First-principles data

r2SCAN gives the (311) surface of Mg (Fm-3m) (9.5 Å film) a calculated Eg of 0.00 eV. Experiment gives bulk Mg (P63/mmc) a band gap of 0 eV (a metal, no gap).
vdW-DF-C09 predicts that Fe₂Co₂Ni(001) (No. 12) (film 5.5 angstroms in thickness) has a calculated Eg of 0.00 eV.
PBE0@PBE gives Zr₂SnPtS₈ (No. 12) a calculated Eg of 2.15 eV.
HSE06@PBE predicts that SiGe₅C₆ (No. 157) has a calculated Eg of 1.32 eV.